* SiO2 [C2], -2.4% biaxial strain in the (010) plane: DFT-PBEsol volume 15 Å³/atom; vs lab value: unstrained SiO2 (P3221): volume = 12.56 Å³/atom (diffraction)
* CuS [P63mc], +2.4% biaxial strain in the (0001) plane: DFT-r2SCAN volume 18 Å³/atom; vs lab value: unstrained CuS (P63/mmc): volume = 16.96 Å³/atom (295 K, diffraction)
* Ag2Al [Cmcm, orthorhombic]: DFT-PBEsol volume 16 Å³/atom
* RuCo2NiSi8 [P4/mmm, tetragonal], +1% isotropic strain within the (001) plane: PET-OMat-S (machine-learned potential) volume 14 Å³/atom
* Ca2RhZn3 [R-3m, rhombohedral]: DFT-PBEsol volume 18 Å³/atom
* Li2BaTiO4 [I-42m, tetragonal], uniaxially strained by +1.5% along [001]: DFT-PBEsol volume 13 Å³/atom
* Zr2InN [P6_3/mmc, hexagonal]: r2SCAN+SOC volume 17 Å³/atom
* BaTiS3 [R-3c, rhombohedral]: DFT-r2SCAN volume 22 Å³/atom; vs lab value: BaTiS3 (P63/mmc): volume = 22.92 Å³/atom (diffraction)
* HfRuNiAl [F-43m, cubic]: DFT-PBEsol volume 14 Å³/atom
* Li2Nb2Se3S [P3m1, trigonal], uniaxially strained by -3% along [11-20]: DFT-PBEsol volume 17 Å³/atom
* NbV3Ni4 [I4mm]: DFT-PBEsol volume 12 Å³/atom
* MoW3O12 [P4, tetragonal]: MACE-MPA-0 (machine-learned potential) volume 14 Å³/atom